Simulation summary

formula & space group & case & expt. & theory & remark & result \\
\hline
CSi9 & R3m & - & - & MACE-MPA-0 (machine-learned potential) & - & bulk modulus B 88 GPa \\
wurtzite CdTe & P6$_{3}$mc & uniaxial strain ε = +1.5% along [1$\bar{1}$00] & unstrained CdTe (wurtzite, P63mc): a = 4.57, c = 7.47 Å (298 K), density = 5.9 g/cm³ (300 K) & PBEsol & - & a-axis lattice constant 4.613 Å; unit-cell parameter c 7.470 Å; mass per unit volume 5.856 g/cc; average nearest-neighbor distance 2.804 Å; shortest Te nearest-neighbour distance 2.804 Å; longest Te–X distance (X = first-shell neighbor) 2.812 Å \\
monoclinic In$_{2}$Ga$_{4}$P$_{5}$As & Cm & uniaxial strain ε = -2.4% along [100] & - & HSE06@PBE & - & calculated band gap 1.5 eV \\
tetragonal ordered PbS$_{0.5}$Se$_{0.5}$ & P4/mmm & - & - & PW91 & doubtful: it includes the strain energy of another functional's geometry & enthalpy of formation -0.7 eV atom⁻¹ \\
PtCu & Amm2 & - & - & PBEsol & - & average nearest-neighbor distance 2.557 Å; a-axis lattice constant 2.657 Å; cell length b 2.635 Å; unit-cell parameter c 8.104 Å; average Pt-site bond length (10 nearest neighbors) 2.627 Å \\
orthorhombic AuCuIn$_{8}$ & C222 & -3% (001) biaxial strain & - & PBEsol & - & volume 23 Å3/atom \\
cubic CoFe & Pm$\bar{3}$m & uniaxial strain ε = +1% along [111] & unstrained CoFe (Pm-3m): volume = 11.66 Å³/atom (diffraction) & PET-OMat-S (machine-learned potential) & - & volume 12 Å3/atom \\
tetragonal PbSnSTe & P4/mmm & - & - & PET-OMat-S (machine-learned potential) & - & G$_{H}$ 21.14 GPa; E$_{VRH}$ 54.69 GPa; c$_{11}$ 71.66 GPa; c$_{12}$ 48.12 GPa; c$_{13}$ 12.73 GPa; c$_{33}$ 107.3 GPa \\